Calculated properties

SrLa2H4O2 [I4/mmm] by DFT-HSE06 -> calculated bandgap energy 2.63 eV
LiLuO2 [I4_1/amd] by DFT-r2SCAN -> calculated bandgap energy 4.65 eV
BaSc2F8 [Amm2] by DFT-r2SCAN -> calculated bandgap energy 6.77 eV
RbCd(NO2)3 [R3] by DFT-r2SCAN -> calculated bandgap energy 2.73 eV
KSeCN [P21/c], start: r²SCAN by GW (G₀W₀@r2SCAN) -> calculated bandgap energy 6.60 eV
AcCuBi2 [P4/nmm] by r2SCAN+rVV10 -> calculated bandgap energy 0.00 eV
Ca2SbO3(OH)3 [P6_3cm] by DFT-r2SCAN -> calculated bandgap energy 3.89 eV
B4P4N4Se3 [C2/m] by DFT-HSE06 -> calculated bandgap energy 2.79 eV
La2NBrCl2 [C2/m] by DFT-HSE06 -> calculated bandgap energy 4.35 eV
chalcopyrite AgGaSe2 by r2SCAN+rVV10 -> calculated bandgap energy 0.84 eV; vs observed: band gap = 1.83 eV (chalcopyrite, 300 K)
Cu2ZnSnS4 [Pc] by DFT-r2SCAN -> calculated bandgap energy 0.50 eV
KMgP [P4/nmm] by r2SCAN+rVV10 -> calculated bandgap energy 2.33 eV
Hg2AlSBr2 [P-1] by DFT-HSE06 -> calculated bandgap energy 1.93 eV
Cs2CdZrSe4 [Fddd] by DFT-HSE06 -> calculated bandgap energy 3.30 eV
Ag3SBr3Cl [C2], NM calculation by r2SCAN+rVV10 -> calculated bandgap energy 0.43 eV
NaAsTe2 [R-3m] by DFT-r2SCAN -> calculated bandgap energy 1.00 eV
Ag2PbBr4 [C2/m] by DFT-r2SCAN -> calculated bandgap energy 2.32 eV
Na2HgSnTe4 [I-4] by DFT-HSE06 -> calculated bandgap energy 1.65 eV
CsSnI2Cl [Pnma] by G0W0 with spin-orbit coupling -> calculated bandgap energy 3.50 eV
Th2HgP2O2 [P4_2/nmc] by DFT-HSE06 -> calculated bandgap energy 0.70 eV
LaBiO2Cl2 [P4mm] by DD-r2SCANH with spin-orbit coupling -> calculated bandgap energy 3.85 eV
Fr3BP2 [P21/c] by DFT-HSE06 -> calculated bandgap energy 1.94 eV
CaMgBi2 [P4/nmm] by DFT-r2SCAN -> calculated bandgap energy 0.00 eV
Sc3GaO [Pm-3m] by DFT-r2SCAN -> calculated bandgap energy 0.00 eV
double perovskite Ba2ScSbO6 by G0W0 with spin-orbit coupling -> calculated bandgap energy 6.08 eV; vs observed: band gap = 4.2 eV (powder, diffuse reflectance)
BeAs2O6 [P-31m] by DFT-r2SCAN -> calculated bandgap energy 3.52 eV
M'-HoTaO4 by GW (G₀W₀@r2SCAN) (remark: 4f levels left out) -> calculated bandgap energy 6.30 eV
GeAsP [Cmc2_1] by DFT-HSE06 -> calculated bandgap energy 2.16 eV
Rb2Ba2PI3 [R-3m] by DFT-HSE06 -> calculated bandgap energy 2.19 eV
Na2Zr(O2)3 [P-62m] by DFT-HSE06 -> calculated bandgap energy 3.77 eV
hexagonal LaPO4 by DFT-HSE06 -> calculated bandgap energy 7.04 eV; vs observed: LaPO4 (P21/c): band gap = 8.7 eV
Ga3Po2Br5 [P1] by r2SCAN+rVV10 -> calculated bandgap energy 1.76 eV